Computed values

1. Be3ZnTe4 in P-43m: r2SCAN (remark: without LO-TO splitting) maximum zone-center phonon frequency (no LO-TO splitting) 493 cm⁻¹
2. tetragonal AuNaSnZn2 in I4mm, using the SrAuZn2Sn cell parameters: r2SCAN (remark: without LO-TO splitting) maximum zone-center phonon frequency (no LO-TO splitting) 157 cm⁻¹
3. cubic SnSr2 in Fm-3m: PBEsol (remark: without LO-TO splitting) maximum zone-center phonon frequency (no LO-TO splitting) 112 cm⁻¹
4. GaAlSb2 in Pmm2: PBEsol (remark: without LO-TO splitting) maximum zone-center phonon frequency (no LO-TO splitting) 323 cm⁻¹
5. NaLi2F3 in I4/mmm: HSE06 (remark: without LO-TO splitting) maximum zone-center phonon frequency (no LO-TO splitting) 513 cm⁻¹
6. Mo6GaSi in Pm-3: HSE06 (remark: without LO-TO splitting) maximum zone-center phonon frequency (no LO-TO splitting) 328 cm⁻¹
7. Mg2AuRh in P4/mmm: PET-OMAD-S (machine-learned potential) (remark: without LO-TO splitting) maximum zone-center phonon frequency (no LO-TO splitting) 314 cm⁻¹
8. N2H8AtCl in F-43m, at 1.5 GPa: PBEsol (remark: without LO-TO splitting) maximum zone-center phonon frequency (no LO-TO splitting) 3103 cm⁻¹
9. WC-type molybdenum monophosphide, ε_biax = +1.5% in the (11-20) plane: PBEsol (remark: without LO-TO splitting) maximum zone-center phonon frequency (no LO-TO splitting) 399 cm⁻¹; vs expt.: unstrained MoP (P-6m2): highest zone-centre phonon = 409 cm⁻¹ (single crystal, Raman at room temperature)
10. trigonal BaPb2Te3 in P-3m1: PET-OMAD-S (machine-learned potential) (remark: without LO-TO splitting) maximum zone-center phonon frequency (no LO-TO splitting) 120 cm⁻¹
11. InSnSb in P63mc: r2SCAN (remark: without LO-TO splitting) maximum zone-center phonon frequency (no LO-TO splitting) 135 cm⁻¹
12. RbReCl6 in R-3, -1% biaxial strain in the (10-10) plane: r2SCAN (remark: without LO-TO splitting) maximum zone-center phonon frequency (no LO-TO splitting) 373 cm⁻¹